r²SCAN run on Be1 Hg1 S2 (I-42d, #122) finished: cell volume per atom = 19 Å^3/atom
r²SCAN run on Zn2VO4 (Imma) finished: cell volume per atom = 11 Å^3/atom
r2SCANh run on AgPS (Pnma) finished: cell volume per atom = 21 Å^3/atom
r²SCAN run on Ta4SnC2 (Cmcm) finished: cell volume per atom = 15 Å^3/atom
DFT-LDA run on Cd3 Mg1 (P63/mmc, #194) finished: cell volume per atom = 20 Å^3/atom [experiment: volume = 21.22 Å³/atom (diffraction)]
HSE run on K2ZnS2 (Ibam) finished: cell volume per atom = 27 Å^3/atom
r²SCAN run on As4 Ga2 Si1 Zn1 (I-4, #82) finished: cell volume per atom = 22 Å^3/atom
r²SCAN run on Hf2PdH2 (I4/mmm) finished: cell volume per atom = 12 Å^3/atom
r2SCAN+rVV10 run on beta-CdP2 finished: cell volume per atom = 23 Å^3/atom [experiment: volume = 23.04 Å³/atom (diffraction)]
r²SCAN run on S1 Se2 Zr2 (C2/m, #12) finished: cell volume per atom = 22 Å^3/atom
r2SCAN+U run on Cl2 Ni2 O3 Te1 (P21/m, #11) finished: cell volume per atom = 16 Å^3/atom
HSE run on ScInN2 (Pna21) finished: cell volume per atom = 15 Å^3/atom
r²SCAN run on PtSi3P2 (P1) finished: cell volume per atom = 17 Å^3/atom
r²SCAN run on Nd1 Ni1 Ru1 (Imma, #74) finished: cell volume per atom = 17 Å^3/atom
r²SCAN run on Ag1 As2 Ga3 Se2 (P-4m2, #115) finished: cell volume per atom = 24 Å^3/atom
r²SCAN run on Al2 Si4 W3 (C2, #5) finished: cell volume per atom = 14 Å^3/atom
r²SCAN run on Ge1 Y2 (Cmcm, #63) finished: cell volume per atom = 27 Å^3/atom
HSE run on kesterite-type Cu2ZnGeS4 finished: cell volume per atom = 19 Å^3/atom
r²SCAN run on As2 Ba2 Ge1 (P21/c, #14) finished: cell volume per atom = 32 Å^3/atom
r2SCAN+rVV10 run on Cd2 In1 Li1 S4 (Cm, #8) finished: cell volume per atom = 24 Å^3/atom
r²SCAN run on Ni1 Te2 V1 (P-3m1, #164) finished: cell volume per atom = 21 Å^3/atom
r²SCAN run on Ca1 Pt1 Sr3 (Cm, #8) finished: cell volume per atom = 40 Å^3/atom
r²SCAN run on α-Cu2V2O7 finished: cell volume per atom = 13 Å^3/atom [experiment: volume = 12.67 Å³/atom (diffraction)]
HSE06+D3 run on Ge1 P4 S7 (P-3m1, #164) finished: cell volume per atom = 17 Å^3/atom